compound & symmetry & case & theory & remark & result & observed \\
\hline
rutile zinc(II) fluoride & P4$_{2}$/mnm & - & MACE-MPA-0 (machine-learned potential) & without LO-TO splitting & highest zone-center phonon frequency 475 cm⁻¹ & highest zone-centre phonon = 522 cm⁻¹ (polarized Raman scattering at room temperature) \\
PtNi3SiGe3 & Pm & +0.8% biaxial strain in the (001) plane & PBEsol & - & longest distance from Ni to its first shell of neighbours 2.871 Å; strain normal to the (001) plane -0.856 % & - \\
ordered NiGe$_{0.5}$Si$_{0.5}$ & P2$_{1}$/c & - & MACE-MPA-0 (machine-learned potential) & - & lowest optical phonon at the zone centre (negative if imaginary) 96.11 cm⁻¹ & - \\
cubic tripotassium bismuthide & Fm$\bar{3}$m & - & SevenNet-l3i5+D3(BJ) (machine-learned potential) & without LO-TO splitting & highest zone-center phonon frequency 113 cm⁻¹ & - \\
Ge1 Se1 Sn2 Te2 & P$\bar{3}$m1 & ε$_{biax}$ = +1.6% in the (0001) plane & BLYP & doubtful & energy relative to the unstrained cell 3.319 meV/atom & - \\
CoNi3Ge2Si2 & Pmm2 & -3.6% uniaxial strain along [010], other dimensions held & r²SCAN & - & mean distance to the nearest neighbour 2.325 Å; shortest distance from Ni to its first shell of neighbours 2.256 Å; longest distance from Ni to its first shell of neighbours 2.667 Å & - \\
Li4Na2HgPb & P4/mmm & - & SCAN & - & volume 20.3 Å³ per atom & - \\
Au2PbPSb & Amm2 & on the lattice of Au2GePSb & PBEsol & - & density of states within about 0.2 eV of the Fermi level 0.274 states/eV per atom & - \\
Mg1 Mn1 N3 Zn1 & Cc & FM & PBE & - & net magnetic moment 0.33 μB per atom & - \\
S2 Se1 Zn3 & I$\bar{4}$m2 & ε$_{biax}$ = -0.5% in the (001) plane & GLLB-SC & - & mean electron effective mass 0.17 electron masses & - \\
PbCl2-type barium difluoride & - & - & PBEsol & - & theoretical smallest direct gap 6.723 eV & BaF2 (Fm-3m): smallest direct gap = 11.0 eV (far-UV reflectance) \\
ordered In$_{0.5}$Al$_{0.5}$Sb & R3m & cell parameters taken from GaAlSb$_{2}$ & LDA & - & theoretical smallest direct gap 1.042 eV & - \\
arsenopyrite (iron arsenide sulfide) & - & (001) plane strained biaxially by -2.25%, remaining dimensions unchanged & PBEsol & - & theoretical band gap 0.79 eV & unstrained FeAsS (P21/c): band gap = 0.78 eV \\
ordered W$_{0.5}$Mo$_{0.5}$ & Cmmm & ε$_{biax}$ = +1% in the (010) plane & PET-OMat-S (machine-learned potential) & - & lowest optical phonon at the zone centre (negative if imaginary) 127.7 cm⁻¹ & - \\
Ge1 Se1 Sn1 Te1 & R3m & - & HSE06 & - & theoretical band gap 0.78 eV & - \\
O6 Pb2 Sn1 Ti1 & P4mm & - & PBEsol & - & density 8.627 g/cm³; mean distance to the nearest neighbour 2.079 Å; lattice constant a 3.992 Å; lattice constant c 8.176 Å; mean distance from the Sn site to its 5 nearest neighbours 2.023 Å & - \\